1. SnNb2O6 (C2/c): r²SCAN+rVV10 volume per atom 13 Å^3/atom; vs observed: volume = 12.87 Å³/atom (diffraction)
2. NaCl-type cerium monosulfide: optB86b-vdW volume per atom 23 Å^3/atom; vs observed: volume = 24.11 Å³/atom (diffraction)
3. fluorite-type strontium dichloride: LAK volume per atom 29 Å^3/atom; vs observed: volume = 28.23 Å³/atom (diffraction)
4. AlB2-type hafnium diboride (P6/mmm, No. 191): r²SCAN0 volume per atom 10 Å^3/atom; vs observed: volume = 9.90 Å³/atom (diffraction)
5. half-Heusler LiCdP (F4̄3m, No. 216): r²SCAN volume per atom 19 Å^3/atom
6. tellurium(IV) chloride (C2/c, No. 15): vdW-DF-cx volume per atom 31 Å^3/atom; vs observed: volume = 29.59 Å³/atom (173 K, diffraction)
7. Nd10OSe14 (I41/acd): r²SCAN volume per atom 26 Å^3/atom; vs observed: volume = 25.10 Å³/atom (293 K, diffraction)
8. LaTi₂Al₂₀ (Fd3̄m, No. 227): MS2 volume per atom 17 Å^3/atom; vs observed: volume = 17.52 Å³/atom (298 K, diffraction)
9. C40 vanadium disilicide (P6₄22, No. 181): r²SCAN+D3 volume per atom 12 Å^3/atom; vs observed: volume = 12.82 Å³/atom (diffraction)
10. Heusler Ni₂HfAl: vdW-DF3-opt2 volume per atom 14 Å^3/atom
11. green phase BaTm₂CuO₅: GGA-PBE volume per atom 14 Å^3/atom; vs observed: volume = 13.39 Å³/atom (diffraction)
12. orthorhombic perovskite terbium scandate: r²SCAN0 volume per atom 12 Å^3/atom; vs observed: volume = 12.39 Å³/atom (diffraction)
13. palladium ditelluride (P3̄m1, No. 164): B3LYP volume per atom 28 Å^3/atom; vs observed: volume = 23.90 Å³/atom (113 K, diffraction)
14. 2H-SnS2 (P-3m1): GGA-PBEsol volume per atom 23 Å^3/atom
15. carlinite (dithallium sulfide): LAK (remark: it relaxed far from the starting structure) volume per atom 35 Å^3/atom; vs observed: volume = 28.71 Å³/atom (diffraction)
16. selenium(IV) chloride (C2/c, No. 15): GGA-PBEsol volume per atom 30 Å^3/atom; vs observed: volume = 27.18 Å³/atom (diffraction)
17. Mn3Al2Si3O12 (Ia-3d): revTPSS volume per atom 10 Å^3/atom; vs observed: volume = 9.83 Å³/atom (293 K, diffraction)
18. chalcopyrite silver aluminum diselenide: BLYP volume per atom 27 Å^3/atom; vs observed: volume = 23.83 Å³/atom (diffraction)
19. hexagonal close-packed titanium: LAK volume per atom 18 Å^3/atom; vs observed: volume = 17.66 Å³/atom (diffraction)
20. zircon gadolinium orthovanadate: LDA volume per atom 13 Å^3/atom; vs observed: volume = 13.86 Å³/atom (293 K, diffraction)
21. sinoite (disilicon dinitride oxide): HSEsol volume per atom 12 Å^3/atom; vs observed: volume = 11.76 Å³/atom (diffraction)
22. BaCoF₄ (Cmc2₁, No. 36): PBE+U volume per atom 16 Å^3/atom; vs observed: volume = 15.02 Å³/atom (diffraction)
23. orthorhombic diarsenic pentoxide: revPBE+D3 volume per atom 12 Å^3/atom; vs observed: volume = 12.07 Å³/atom (diffraction)
24. sulvanite-type copper niobium sulfide: r²SCAN+rVV10 volume per atom 20 Å^3/atom; vs observed: volume = 20.80 Å³/atom (294 K, diffraction)
25. CaCu5-type LaNi5 (P6/mmm): AM05 volume per atom 14 Å^3/atom; vs observed: volume = 14.42 Å³/atom (diffraction)
26. Zn₂Mo₃O₈ (P6₃mc, No. 186): rev-vdW-DF2 volume per atom 11 Å^3/atom; vs observed: volume = 11.06 Å³/atom (293 K, diffraction)
27. L12 PdAu3 (Pm-3m): OFR2 volume per atom 16 Å^3/atom
28. natisite-type Li₂TiGeO₅: r²SCAN0 volume per atom 11 Å^3/atom
29. bcc caesium: revPBE volume per atom 129 Å^3/atom; vs observed: volume = 110.45 Å³/atom (5 K, diffraction)
30. CdI2-type VCl2 (P-3m1): r²SCAN+D3 volume per atom 21 Å^3/atom
31. Yb₂Ni₁₂P₇ (P6̄, No. 174): B3LYP volume per atom 13 Å^3/atom; vs observed: volume = 12.36 Å³/atom (diffraction)
32. spinel cadmium thioindate: vdW-DF-cx volume per atom 23 Å^3/atom; vs observed: volume = 22.48 Å³/atom (diffraction)